Computed values

According to optB88-vdW, a two-dimensional crystal of tantalum(IV) sulfide (TaS2) has a density of states N(E) averaged over approximately EF ± 0.4 eV of 0.472 states/eV per atom.

At the GGA-PBE level, a (010)-oriented orthorhombic Si4 Ti1 V1 surface (space group Amm2) (3.5 Å thick layer) shows an average nearest-neighbor distance of 2.451 Å, an extent of the slab's atomic coordinates along the surface normal of 2.973 Å and a shortest nearest-neighbor distance of 2.370 Å.

When CdCr2Se4 (Fd-3m) is measured, the saturation moment per atom is 0.8543 μB (magnetometry). At the LDA (VWN) level, spinel CdCr2Se4 (space group Fd-3m) shows a magnetic moment of 0.85 Bohr magnetons per atom.

According to GGA-PBE, a (110)-oriented tetragonal Co1 Fe2 Mn1 surface (space group P4mm) (4.0 Å thick layer) has a magnetic moment of 2.75 Bohr magnetons per atom.

According to MACE-MPA-0 (machine-learned potential), PtCuSn2 (space group Pnnm) has a lowest zone-center optical phonon frequency (negative if imaginary) of 43.62 1/cm.

At the LDA level, a (010)-oriented monoclinic ordered AlP0.25As0.75 surface (space group Cm) (7.9 Å thick layer) shows an electron affinity (EA) of 4.02 eV.

At the PET-OMAD-S (machine-learned potential) level, rhombohedral Br3 Cl3 Cs1 Pt1 Rb1 (space group R3m) shows a K0 of 10 GPa.

At the r²SCAN level, a two-dimensional crystal of monoclinic P2 Pt1 Se6 Sn1 (space group C2) (1 ML) (remark: doubtful: it includes the strain energy of another functional's geometry) shows a ΔHf of -0.20 eV atom⁻¹.

Experiment gives TiO2 (P42/mnm) an ionisation energy of 7.36 eV (single crystal, (001) face, photoelectron spectroscopy). At the LDA+U level, the (001) surface of baddeleyite-type TiO2 (space group P21/c) (7.4 Å film) (remark: doubtful: the cells may differ in a second way, such as a distortion that only some of them made, so their differences needn't come from the stated change) shows a VBM depth below vacuum of 7.76 eV.

At the HSE06@PBE level, a (11-20)-oriented trigonal ordered In0.5Ga0.5N surface (space group P3m1) (8.3 Å thick layer) shows a VBM depth below vacuum of 6.07 eV.

According to GGA-PBEsol, a (11-20)-oriented rhombohedral ordered Cd0.5Hg0.5S surface (space group R3m) (6.2 Å thick layer) has an electron affinity (EA) of 4.42 eV.

At the PBE+D3(BJ) level, monoclinic antimony(III) bromide (SbBr3) (space group C2/m) shows an avg. distance from Sb to its 6 NNs of 2.826 Å.

At the PBE+D3(BJ) level, a sheet of Hf2ZrSe5Te (space group Cm) (2 layers) shows a theoretical band gap of 0.00 eV.

According to LDA, V_Se (q = 0) in hexagonal S1 Se1 Zr1 (space group P-6m2) (supercell size: 24 atoms) has a density of states N(E) averaged over approximately EF ± 0.4 eV of 0.413 states/eV per atom.

According to GGA-PBEsol, rhombohedral Co1 Ni1 O6 Zr2 (space group R3) has a density ρ of 5.886 g/cm³, an average nearest-neighbor distance of 2.031 Å, an a of 5.307 Å, a lattice parameter c of 13.74 Å and an avg. distance from Zr to its 6 NNs of 2.105 Å.

According to LDA, the (001) surface of CdSe (space group Fm-3m) (8.6 Å film) has a density of states N(E) averaged over approximately EF ± 0.2 eV of 0.223 states/eV per atom.

At the PBE+D3(BJ) level, hexagonal Bi1 Cu1 (space group P63/mmc) shows a density of states N(E) averaged over approximately EF ± 0.2 eV of 0.399 states/eV per atom and an average electron speed at the Fermi level of 8.902 10⁵ m/s.

At the PET-MAD-S 1.6+D3(BJ) (machine-learned potential) level, trigonal ordered ZnSe0.5Te0.5 (space group P3m1) shows a V/N of 25.2 Å^3/atom.

At the HSE06@PBE level, a sheet of Ga2SeS (remark: doubtful) shows a VBM depth below vacuum of 6.68 eV.

At the GFN1-xTB (tight binding) level, tetragonal C1 Ge3 Si12 (space group I-4m2) shows a density of states N(E) averaged over approximately EF ± 0.4 eV of 0.188 states/eV per atom and a ΔE_mix vs. P-4m2 GeSi3 and P-4m2 CSi3 of 37.73 meV per atom.

At the GGA-PBE level, a neutral Sr vacancy in cubic SrTiO3 (space group Pm-3m) (35-atom cell) shows a maximum site-projected spin moment of 0.132 μB.

At the r²SCAN level, V_O (q = 0) (next to 1 Ge, 1 O, 1 Si and 1 Sn) in orthorhombic Ge1 O8 Si2 Sn1 (space group Cmm2) (24-site supercell, all Δμ = 0 relative to the elemental phases) (remark: doubtful: it includes the strain energy of another functional's geometry) shows a formation energy of 4.42 eV.

According to WC, a (100)-oriented orthorhombic ordered GaAs0.4Sb0.6 surface (space group Imm2) (6.3 Å thick layer) (remark: doubtful: it includes the strain energy of another functional's geometry) has a γ_surf of 0.64 J m-2.

According to HSE, a neutral S vacancy in a sheet of WS2 (36-atom cell) has a VBM depth below vacuum of 6.15 eV.